{"formula": "TiCrSe₂", "sg": "P3̄m1", "xc": "PBE", "net magnetic moment μ [μB per atom]": 0.96}
{"formula": "In₂GaAlAs₄", "sg": "Pm", "case": "(100) in-plane biaxial strain of +1.5%", "xc": "PBE", "d_max from Al to its first coordination shell [angstrom]": 2.567, "strain component in the direction normal to (100) [%]": -0.674}
{"formula": "ZrNb₇", "sg": "P2/m", "xc": "PBEsol", "volume [Å³/atom]": 17.9}
{"formula": "Al₂NP", "sg": "P3m1", "case": "(0001) in-plane biaxial strain of +2%", "xc": "AM05", "energy relative to the unstrained structure [meV/atom]": 8.198, "average in-plane stress (tensile positive) [GPa]": 4.311}
{"formula": "Sn₄GeSi₇", "sg": "Cm", "case": "-2% axial strain in the [010] direction", "xc": "r2SCAN", "d_max from Si to its first coordination shell [angstrom]": 2.619, "average lateral strain [%]": 0.475}
{"formula": "CuBiH₄", "sg": "Cmmm", "xc": "rev-vdW-DF2", "lattice parameter a [angstrom]": 6.310, "cell length b [angstrom]": 7.033, "cell parameter along the c axis [angstrom]": 3.045, "volumetric mass density [g/cm^3]": 6.798, "mean nearest-neighbour distance [angstrom]": 1.770, "minimum distance from Cu to its nearest neighbors [angstrom]": 1.607}
{"formula": "Cs2HfMgBr6", "sg": "P-3m1", "xc": "PBEsol", "volumetric mass density [g/cm^3]": 4.939, "mean nearest-neighbour distance [angstrom]": 2.908, "lattice parameter a [angstrom]": 7.881, "cell parameter along the c axis [angstrom]": 5.926, "mean bond length between the Mg site and its 8 nearest neighbours [angstrom]": 2.839}
{"formula": "NbCo₆Ge₆", "sg": "P6/mmm", "xc": "MACE-MPA-0 (machine-learned potential)", "bulk modulus B_0 [GPa]": 176}
{"formula": "W2S3Se", "sg": "P-6m2", "case": "P-6m2 order with 15% unlike pairs", "xc": "PBE0@PBE", "calculated bandgap [eV]": 1.98}
{"formula": "rock-salt SrO", "case": "uniaxial [001] strain of +2%, laterally clamped", "xc": "PBEsol", "remark": "without LO-TO splitting", "highest Γ-point phonon frequency [cm^-1]": 210, "experiment": "unstrained SrO (Fm-3m): highest zone-centre phonon 224 cm⁻¹"}
{"formula": "NbAl", "sg": "Cmme", "xc": "optB86b-vdW", "remark": "doubtful: it relaxed to a cell whose proportions differ from the given one's by over 8%", "volume [Å³/atom]": 17.1}
{"formula": "FeCoNi", "sg": "Imm2", "case": "-0.5% uniaxial strain along [010]", "xc": "EAM (force field)", "volume [Å³/atom]": 11.2}